Simulation summary

compound  symmetry  system  method  remark  result  measured
SrYbMg4Sb4  No. 10  -  HSE06  doubtful: the step to a band edge, which was taken from another method's bands, may not hold here; 4f levels left out  calculated direct gap E_g,dir 1.250 eV  -
HfPbSiGeO8  Imm2  -  WC  -  hole conductivity effective mass (directional harmonic mean) 1.641 m_0  -
TaSe2 (tantalum(IV) selenide)  -  nanosheet, +1.5% uniaxial strain along a shortest lattice vector  WC  -  density of electronic states g(E) within roughly 0.2 eV on either side of the Fermi level 0.788 states/eV per atom  -
LaPd2Sb2  No. 129  +1% biaxial strain in the (100) plane  r²SCAN  -  density of electronic states g(E) within roughly 0.2 eV on either side of the Fermi level 0.367 states/eV per atom; strain energy per atom 1.466 meV/atom; average of the two in-plane principal stresses (tension taken as positive) 0.987 GPa  -
InGa2AsBi2  No. 8  -  r²SCAN  -  average distance from the Ga site to its 4 nearest neighbors 2.661 Å  -
tetragonal perovskite strontium hafnium oxide  -  -  PBEsol  -  total energy with respect to the Cmcm structure 2.07 meV/atom  -
Ti4NiCu3Al4  Pm  -1.5% biaxial strain in the (001) plane  PBE  -  maximum distance from Cu to its first-shell neighbors 2.926 Å; strain along the (001) plane normal 0.969 %  -
tetragonal zirconium(IV) oxide  -  -1.5% biaxial strain in the (001) plane  PBE  -  static dielectric constant κ 55.5  unstrained ZrO2 (tetragonal, P42/nmc): static permittivity 26 (ceramic, 298 K, at 100 kHz)
cubic zirconium(III) nitride  -  -  PBE  without LO-TO splitting  highest phonon wavenumber at q = 0 (without LO–TO splitting) 477 cm^-1  -
ScAlP2  No. 156  at 4 GPa  PBE  -  cell volume per atom 22.3 A^3/atom  -
cubic KSF  No. 225  +1.6% uniaxial strain along [001]  PBE  -  cell volume per atom 15.8 A^3/atom  unstrained K2SiF6 (Fm-3m): volume 14.99 Å³/atom (diffraction)
SnSSe  No. 160  -  PBE+D3(BJ)  -  cell volume per atom 22.6 A^3/atom  -
LiAlMnO4  Pnma  -  PBE+U  -  magnetic moment 0.43 Bohr magnetons per atom  -
Mo4SSe7  Pm  +2.4% uniaxial strain along [100], other dimensions held  GFN1-xTB (tight binding)  doubtful: it relaxed to a cell whose proportions differ from the given one's by over 8%  calculated direct gap E_g,dir 0.972 eV  -
Ga2SeS  -  sheet, -0.5% biaxial strain in its plane  PBE  doubtful  ionisation energy 6.16 eV  -
L12 PdNi3  -  -  PBEsol  -  density of electronic states g(E) within roughly 0.2 eV on either side of the Fermi level 1.715 states/eV per atom; mean magnitude of the group velocity on the Fermi surface 2.537 10⁵ m/s; electron spin polarization in an energy window around E_F -78.26 %; highest spin magnetic moment among all atomic sites 0.747 Bohr magnetons  -
TaNbRu2  P4/mmm  -3.6% biaxial strain in the (001) plane  LAK  -  average of the two in-plane principal stresses (tension taken as positive) -13.94 GPa  -
Cs2Pb2Cl3Br3  No. 47  -  PET-MAD-S 1.6 (machine-learned potential)  -  Hill shear modulus 9.20 GPa; Young's modulus E in the Hill approximation 24.22 GPa; energy relative to the ordered P-4m2 structure -6.435 meV/atom; Voigt-Reuss-Hill Poisson ratio ν_VRH 0.316; speed of sound (longitudinal, polycrystalline) 2.805 km/s; transverse sound velocity v_t of the polycrystalline aggregate 1.455 km/s  -
GaP (gallium monophosphide)  No. 187  -  LDA  -  calculated direct gap E_g,dir 0.690 eV  GaP (F-43m): smallest direct gap 2.78 eV (298 K, at zone centre)
cubic antiperovskite Ca3NP  -  -  LDA  -  hole conductivity effective mass (directional harmonic mean) 0.223 m_0; Hill shear modulus 60.00 GPa; Young's modulus E in the Hill approximation 141.8 GPa; C11 175.9 GPa; C12 23.24 GPa  -
β-gallium monoselenide  -  at 1 GPa  LDA  -  cell volume per atom 22.9 A^3/atom  GaSe (P63/mmc) at ambient pressure: volume 24.24 Å³/atom (diffraction)
Co3Nb4O13  No. 160  -  PBE+U  -  highest spin magnetic moment among all atomic sites 2.670 Bohr magnetons  -
TiMo6Al  Pm-3  +3% uniaxial strain along [111]  PBE  -  a-axis lattice constant 5.021 Å; mass per unit volume 8.541 g/cc; nearest-neighbor distance averaged over all atoms 2.575 Å; distance from aluminum to the closest atom in its first coordination shell 2.781 Å; maximum distance from Al to its first-shell neighbors 2.834 Å; mean strain normal to the load axis -1.007 %  -
HfTi4N5  R-3m  -2% biaxial strain in the (0001) plane  GFN1-xTB (tight binding)  -  cell volume per atom 9.1 A^3/atom  -